Computed values

CoIr<sub>4</sub>Zn (No. 123)
functional: DFT-PBEsol
wavenumber of the lowest-lying optical phonon at the Brillouin zone centre (negative if imaginary): 63.39 cm-1

ScRe<sub>5</sub> (No. 12)
functional: DFT (LDA)
DOS within ~0.2 eV of E<sub>F</sub>: 0.812 states/eV per atom

W<sub>2</sub>IrPt (No. 47)
functional: r2SCAN+SOC
DOS within ~0.2 eV of E<sub>F</sub>: 0.527 states/eV per atom

rutile MgF<sub>2</sub>
functional: GW (G0W0@PBE)
calculated lowest direct bandgap: 11.50 eV
experiment: band gap 12.4 eV (reflectance)

CaAt<sub>2</sub> (No. 164), +1% biaxial strain in the (0001) plane
functional: DFT-PBEsol
electron band mass: 0.20 m₀

GeH<sub>3</sub>BCl<sub>5</sub>PPb (No. 11), at 1 GPa
functional: r2SCAN+rVV10
mean atomic volume: 23.7 Å³/atom

ZrTiTe4 (Cmc21), at 1.5 GPa
functional: rev-vdW-DF2
mean atomic volume: 26.9 Å³/atom

Zr<sub>3</sub>GeP (No. 2)
functional: DFT-PBEsol
DOS within ~0.4 eV of E<sub>F</sub>: 0.538 states/eV per atom
total-energy difference E − E(ordered Cmcm): 103.6 meV atom⁻¹

L12 TiPd3 (Pm-3m), -3.6% uniaxial strain along [111]
functional: DFT (r2SCAN)
mean atomic volume: 14.6 Å³/atom
experiment: unstrained TiPd3 (Pm-3m): volume 13.94 Å³/atom (diffraction)

ScCrO4 (I41/amd), started as Fddd
functional: hybrid DFT (HSE06)
maximum spin magnetic moment on a single atom: 1.001 μ_B

FeSi (P21/c), +0.8% uniaxial strain along [100]
functional: DFT-PBEsol
total magnetic moment per atom: 0.37 μB/atom
experiment: unstrained FeSi (phase not stated): saturation moment per atom 0.1 μB (5 K, disordered alloy, per Fe atom, magnetisation measurements)

C<sub>4</sub>Cl<sub>3</sub>CoO<sub>4</sub>Si (No. 146)
functional: DD-PBE0
calculated lowest direct bandgap: 7.452 eV

RbCuZnS<sub>2</sub> (No. 67)
functional: DFT-PBEsol
B<sub>0</sub>: 27 GPa

TiVS<sub>2</sub>Se<sub>2</sub> (No. 164)
functional: hybrid DFT (HSE06)
total magnetic moment per atom: 0.18 μB/atom

ordered Ge<sub>0.5</sub>Si<sub>3.5</sub>C (No. 44), at 6 GPa
functional: DFT-PBEsol
mean atomic volume: 13.7 Å³/atom

ordered GeSe<sub>0.75</sub>Te<sub>0.25</sub> (No. 6), +0.8% uniaxial strain along [010]
functional: r2SCAN+rVV10
mean atomic volume: 24.9 Å³/atom

IrO<sub>2</sub> (No. 136), +3.38% shear strain between [100] and [001]
functional: PET-OMAD-S (machine-learned potential)
strain energy per atom: 4.313 meV atom⁻¹
shear stress τ: 3.871 GPa

Y<sub>2</sub>C electride
functional: DFT (r2SCAN)
mean atomic volume: 23.2 Å³/atom
experiment: volume 22.71 Å³/atom (diffraction)

C<sub>2</sub>H<sub>6</sub>Hg (No. 14), on the lattice of C2H6Zn
functional: HSE06+D3
mean nearest-neighbour distance: 1.201 angstrom
Hg-site bond length averaged over the 2 nearest neighbours: 2.097 angstrom

Rb<sub>4</sub>AgH<sub>5</sub> (No. 166)
functional: PBEsol+D3
remark: doubtful: it includes the strain energy of another functional's geometry
formation enthalpy: -0.07 eV atom⁻¹

RhCo<sub>2</sub>Ni<sub>8</sub> (No. 12)
functional: PET-OMat-S (machine-learned potential)
formation enthalpy: 0.00 eV atom⁻¹

SrAuAs (No. 187), +2.4% biaxial strain in the (0001) plane
functional: DFT (r2SCAN)
mean atomic volume: 25.7 Å³/atom

GeInSbTe<sub>4</sub> (No. 8)
functional: rev-vdW-DF2
formation enthalpy: -0.16 eV atom⁻¹

TiCo2NiSi5 (P3m1)
functional: SCAN
mean atomic volume: 13.1 Å³/atom

FePt<sub>3</sub>Ni<sub>12</sub> (No. 123), at 6 GPa
functional: DFT (r2SCAN)
total magnetic moment per atom: 0.81 μB/atom

HfSnPtSe<sub>6</sub> (No. 146), at 2 GPa
functional: HSE06+D3
calculated lowest direct bandgap: 1.782 eV

FePtNi<sub>4</sub> (No. 12)
functional: BEEF-vdW
total magnetic moment per atom: 0.94 μB/atom

RuNi<sub>12</sub>Ga<sub>3</sub> (No. 123)
functional: DFT-PBEsol
mean atomic volume: 11.0 Å³/atom

Ti3TaSe8 (P-3m1), on the lattice of Hf3TaSe8
functional: hybrid DFT (HSE06)
DOS within ~0.4 eV of E<sub>F</sub>: 0.335 states/eV per atom

V<sub>4</sub>Co<sub>5</sub>P<sub>5</sub> (No. 82)
functional: DFT-PBEsol
orientationally averaged effective hole mass (harmonic average): 2.268 m₀

Rh<sub>7</sub>Al (No. 225), -2.25% biaxial strain in the (001) plane
functional: GFN1-xTB (tight binding)
mean atomic volume: 13.2 Å³/atom

Xe (No. 194)
functional: HSE06+D3
mean atomic volume: 71.8 Å³/atom